Computed values

HfNbSi (P3m1) / PET-MAD-S 1.6 (machine-learned potential) / minimum optical phonon frequency ω_min at the Γ point (imaginary modes negative) 139.4 1/cm
hexagonal CdS, at 6 GPa / DFT-LDA / CBM effective mass 0.12 m₀; vs experiment: CdS (wurtzite, P63mc) at ambient pressure: electron mass = 0.208 m_e
HfNi₂Si₂ (I4/mmm) / PET-OMAD-S (machine-learned potential) (remark: without LO-TO splitting) / highest optical phonon frequency at Γ 521 1/cm
Nowotny–Juza LiMgAs, at 10 GPa / MS2 / mean atomic volume 17 Å^3/atom
Cs₂AgSbCl₆ double perovskite (Fm3̄m) / GGA-PBEsol / mean atomic volume 29 Å^3/atom; vs experiment: volume = 30.32 Å³/atom (213 K, diffraction)
B₆P (R3̄m) / GGA-PBEsol (remark: without LO-TO splitting) / highest optical phonon frequency at Γ 1055 1/cm
MoRhCo₂ (P4/mmm) / GGA-PBE (remark: doubtful: it includes the strain energy of another functional's geometry) / heat of formation 0.0 eV/atom
HfPdSi (F4̄3m) / r²SCAN / mean atomic volume 18 Å^3/atom; vs experiment: HfPdSi (Pnma): volume = 16.05 Å³/atom (diffraction)
Ti₂CN (P4/mmm) / revPBE / density of states within about 0.4 eV of the Fermi energy 0.301 states/eV per atom
HfWNb2N4 (P-6m2) / r²SCAN / mean atomic volume 11 Å^3/atom
Y₄Bi₃As (Pm3̄m) / GGA-PBEsol / calculated VBM–CBM gap 0.0 eV
zincblende Si₀.₅Ge₀.₅, -0.5% biaxial strain in the (001) plane / BLYP / directionally averaged hole effective mass (harmonic mean) 0.098 m₀ / ΔE vs. the undeformed cell 0.527 meV per atom / mean in-plane stress σ∥ (positive = tensile) -0.671 GPa
TiAl₂Ru₃ (P4/mmm) / MACE-MPA-0 (machine-learned potential) / minimum optical phonon frequency ω_min at the Γ point (imaginary modes negative) 115.8 1/cm
Pd, -1.2% uniaxial strain along [001] / GGA-PBEsol / mean atomic volume 15 Å^3/atom; vs experiment: unstrained Pd (Fm-3m): volume = 14.71 Å³/atom (diffraction)
tetragonal LaC₂ (I4/mmm), +2.4% biaxial strain in the (001) plane, other dimensions held / DFT-LDA / density of states within about 0.2 eV of the Fermi energy 0.343 states/eV per atom / average Fermi velocity 7.261 10⁵ m/s / ΔE vs. the undeformed cell 11.66 meV per atom / mean in-plane stress σ∥ (positive = tensile) 5.308 GPa
beta-cristobalite SiO₂ (I4̄2d) / rSCAN (remark: doubtful: it includes the strain energy of another functional's geometry) / energy difference ΔE vs. the rutile-type polymorph -117.6 meV per atom